Compound, Symmetry, System, Theory, Remark, Result, experiment
ordered Cd0.6Hg0.4Se, No. 160, biaxially strained by -1% in the (10-10) plane, PET-OMat-S (machine-learned potential), -, "energy relative to the unstrained cell 1.169 meV/atom; mean in-plane stress, positive in tension -0.631 GPa", -
BaReF6, No. 148, -, hybrid DFT (HSE06), -, net moment 0.38 μB per atom, -
Pd2Si3, No. 194, uniaxially strained by +1.2% along [0001], hybrid DFT (HSE06), -, density of states within about 0.2 eV of the Fermi level 0.224 states/eV per atom, -
delafossite silver indium oxide, -, uniaxially strained by +1.2% along [1-100], DFT (r2SCAN), without LO-TO splitting, top optical phonon 609 cm⁻¹, "unstrained AgInO2 (3-layer polytype, R-3m): highest zone-centre phonon 614 cm⁻¹ (powder, Raman)"
Heusler ZrNi2Ga, No. 225, -, MS-PBEl, -, calculated band gap 0.00 eV, "band gap 0 eV (L2_1 Heusler, a metal, no gap)"
CuAgSe4O10, No. 2, -, HISS, -, calculated smallest direct gap 2.622 eV; largest spin moment on one atom 0.775 μB, -
Ru6AlSi, No. 123, -, r²SCAN+rVV10, -, calculated band gap 0.00 eV, -
Ba2LaBiO6, No. 12, uniaxially strained by -3% along [010], DFT (r2SCAN), -, volume 16.8 Å³ per atom, -
FeIr2Cd3, No. 123, -, hybrid DFT (HSE06), not the ground state, net moment 0.58 μB per atom, -
RbBaSb, No. 194, -, GAM, -, energy of formation -0.48 eV per atom, -
Au2ZnSiS4, Pmn21, -2.4% biaxial strain in the (001) plane, PET-OMAD-S+D3(BJ) (machine-learned potential), without LO-TO splitting, top optical phonon 544 cm⁻¹, -
PtGeS, No. 198, -, DFT (r2SCAN), -, density 9.690 g/cm³; mean distance to the nearest neighbour 2.375 Å; lattice constant a 5.901 Å; mean distance from S to its 4 nearest neighbours 2.436 Å, -